Calculated properties

Formula & Symmetry & System & Method & Remark & Result & experimental value \\
\hline
β-Bi$_{2}$Pd & - & +2.4% biaxial strain in (001), no Poisson relaxation & PBEsol & - & density of states N(E) averaged over approximately E$_{F}$ ± 0.2 eV 0.409 states/eV per atom; mean carrier speed at the Fermi energy 8.497 10⁵ m/s & - \\
δ-AuSn & P63/mmc & - & PBE+D3(BJ) & - & density of states N(E) averaged over approximately E$_{F}$ ± 0.2 eV 0.312 states/eV per atom; mean carrier speed at the Fermi energy 11.59 10⁵ m/s & - \\
monoclinic ordered In$_{0.25}$Al$_{0.75}$As & No. 10 & - & rev-vdW-DF2 & - & density of states N(E) averaged over approximately E$_{F}$ ± 0.2 eV 0.315 states/eV per atom & - \\
B2 FeAl & - & - & LDA & - & density of states N(E) averaged over approximately E$_{F}$ ± 0.2 eV 1.014 states/eV per atom; mean carrier speed at the Fermi energy 3.341 10⁵ m/s; DOS spin polarization near E$_{F}$ -72.86 %; largest on-site spin moment 0.745 Bohr magnetons & ordered moment 0 μB (for Fe) \\
trigonal Fe-Pd-Pt compound Fe$_{2}$PdPt & No. 156 & - & PBEsol & - & density of states N(E) averaged over approximately E$_{F}$ ± 0.2 eV 1.024 states/eV per atom; mean carrier speed at the Fermi energy 3.012 10⁵ m/s; DOS spin polarization near E$_{F}$ -64.70 %; largest on-site spin moment 2.812 Bohr magnetons & - \\
FePtAs & P-62m & -3.6% biaxial strain in the (0001) plane & PBE & - & density of states N(E) averaged over approximately E$_{F}$ ± 0.2 eV 1.175 states/eV per atom; DOS spin polarization near E$_{F}$ -57.52 %; largest on-site spin moment 2.592 Bohr magnetons; mean in-plane normal stress in the tension-positive convention -2.273 GPa & - \\
trigonal NbMo$_{2}$CN$_{2}$ & No. 156 & strained +1.5% in shear between [0001] and [11$\bar{2}$0] & LDA & - & density of states N(E) averaged over approximately E$_{F}$ ± 0.2 eV 0.326 states/eV per atom & - \\
TaMoS3Te & P3m1 & - & rev-vdW-DF2 & - & density of states N(E) averaged over approximately E$_{F}$ ± 0.2 eV 0.463 states/eV per atom & - \\
ZrTiS4 & I-4m2 & - & PBE & doubtful & density of states N(E) averaged over approximately E$_{F}$ ± 0.2 eV 0.090 states/eV per atom & - \\
orthorhombic ruthenium titanium sulfide (RuTiS$_{4}$) & No. 65 & - & PBE & - & density of states N(E) averaged over approximately E$_{F}$ ± 0.2 eV 0.616 states/eV per atom & - \\
As2 Cl2 Nb1 Sb1 & P3m1, No. 156 & on the lattice of SbNbP2Cl2 & r2SCAN & - & density of states N(E) averaged over approximately E$_{F}$ ± 0.2 eV 0.619 states/eV per atom & - \\
rhombohedral Au-Ag compound AuAg & No. 166 & - & r2SCAN & - & density of states N(E) averaged over approximately E$_{F}$ ± 0.2 eV 0.276 states/eV per atom; mean carrier speed at the Fermi energy 13.78 10⁵ m/s & - \\
hexagonal ordered ZrTa$_{0.5}$Nb$_{0.5}$N$_{2}$ & No. 187 & +1.5% biaxial strain in (11$\bar{2}$0), no Poisson relaxation & r2SCAN & - & density of states N(E) averaged over approximately E$_{F}$ ± 0.2 eV 0.389 states/eV per atom & - \\
tetragonal Mn-Fe-Ni compound MnFeNi$_{6}$ & No. 123 & - & LAK & - & density of states N(E) averaged over approximately E$_{F}$ ± 0.2 eV 0.342 states/eV per atom; DOS spin polarization near E$_{F}$ -19.41 %; largest on-site spin moment 3.713 Bohr magnetons & - \\
hexagonal Be-Al compound BeAl & No. 187 & at p = 16 GPa & LAK & - & density of states N(E) averaged over approximately E$_{F}$ ± 0.2 eV 0.349 states/eV per atom; mean carrier speed at the Fermi energy 12.54 10⁵ m/s & - \\
rhombohedral ordered HgS$_{0.5}$Se$_{0.5}$ & No. 166 & - & r2SCAN & - & density of states N(E) averaged over approximately E$_{F}$ ± 0.2 eV 0.450 states/eV per atom; mean carrier speed at the Fermi energy 4.874 10⁵ m/s & - \\